Computed values

According to PBEsol, CuAs2O6 [P-1] has a total magnetic moment per atom of 0.11 μ_B/atom.
At the LDA level, Pd2Ba2TeSeO12 [#5] (at the lattice parameters of Ca2Pd2TeSeO12) shows an average electron effective mass of 1.52 m₀.
At the N12 level, SnMgSeTe [#156] shows a computed band gap of 0.00 eV.
At the PET-MAD-S 1.6 (machine-learned potential) level, AgK2Fr3SbP [#160] shows an average volume per atom of 39.4 Å3/atom.
At the PET-OMat-S (machine-learned potential) level, AlIn4As5 [#8] shows a θD from elastic constants of 255.3 K.
At the r²SCAN level, TiIn3Sc3Se8 [#166] shows an average volume per atom of 26.0 Å3/atom.
According to r2SCAN+rVV10, BN [#42] has an average volume per atom of 8.9 Å3/atom. As measured, BN (F-43m) has a volume of 5.91 Å³/atom (diffraction).
At the PBEsol+SOC level, Mn4YBaP4 [#123] (under 3 GPa) shows a total magnetic moment per atom of 0.70 μ_B/atom.
According to PBEsol+SOC, Al4CoTi2 [#8] has a DOS within ~0.2 eV of EF of 0.731 states/eV per atom.
At the HSE06 level, MnRb2CsO4 [#121] (under 1 GPa) shows a dilatation ΔV/V of -2.950 %.
According to r²SCAN, CdAgCuSiSe2Te2 [#1] (at the lattice parameters of CuAgCdGeSe2Te2) has an average nearest-neighbor distance of 2.492 Å and a mean bond length between the Si site and its 4 nearest neighbours of 2.440 Å.
According to HISS, NiAg2GeSe4 [#31] (remark: doubtful: it relaxed to a cell whose proportions differ from the given one's by over 8%) has a computed band gap of 0.54 eV.
According to PET-MAD-S 1.6 (machine-learned potential), AuZn5 [P4/mmm] has an incompressibility of 82 GPa.
According to r²SCAN, Hf3ZrC2 [Pm] (+1% uniaxial strain along [010]) has a lattice parameter along the a axis of 5.582 Å, a b-axis length of 3.324 Å, a cell length c of 5.693 Å, a density of 10.85 g/cc, an average nearest-neighbor distance of 2.261 Å and a minimum first-shell distance around Zr of 2.308 Å.
According to r2SCAN+D3(BJ), CTe2 [#60] (under 0.5 GPa) (remark: doubtful) has an average electron effective mass of 0.60 m₀.
At the sX-LDA level, Cu4SrBa3O8 [#8] (+2% biaxial strain parallel to (010)) shows a computed band gap of 0.00 eV.
According to MACE-MPA-0 (machine-learned potential), PdAuIn2 [P-3m1] has a C44 of 30.31 GPa and a Poisson's ratio (Voigt–Reuss–Hill average) of 0.412.
At the PBEsol level, Al3ScN4 [#160] (-2.25% biaxial strain parallel to (11-20)) (remark: doubtful) shows a mh* (harmonic average over directions) of 1.074 m₀.
At the PBEsol level, TiCoSi [P-62m] (+2.25% shear strain between [11-20] and [0001]) shows a DOS within ~0.2 eV of EF of 0.723 states/eV per atom, a ΔE vs. the undeformed cell of 2.664 meV per atom and a shear stress of 3.020 GPa.
According to PBEsol, Al4In2N3As3 [#8] has an average volume per atom of 17.4 Å3/atom.
At the SevenNet-0 (machine-learned potential) level, V2Hf3C3N2 [#139] shows a frequency of the lowest Γ-point optical mode (negative values denote imaginary frequencies) of 69.67 cm⁻¹.
According to PBEsol, Ga2Au3Ni3 [#47] has a ΔHf of -0.20 eV per atom.
At the r²SCAN level, Co3Re [#194] (remark: doubtful) shows a ΔHf of 0.14 eV per atom.
At the SevenNet-0 (machine-learned potential) level, VMnAl2 [P4/mmm] shows an incompressibility of 121 GPa.